Simulation summary

- RuCuGa [P4/nmm]: PBEsol lowest optical phonon at the zone centre (negative if imaginary) 78.39 cm⁻¹
- Co2GeTi [Fm-3m, #225], biaxially strained by +2% in the (110) plane: PBEsol volume 12 Å³/atom
- monoclinic Ga2O3, biaxially strained by +3% in the (010) plane: vdW-DF3-opt1 volume 11 Å³/atom; vs measured: unstrained Ga2O3 (C2/m): volume 10.44 Å³/atom (273 K, diffraction)
- AgMgNaS4Sn [I-4, #82]: r²SCAN (remark: doubtful) hole mass (harmonic mean over directions) 1.363 m_e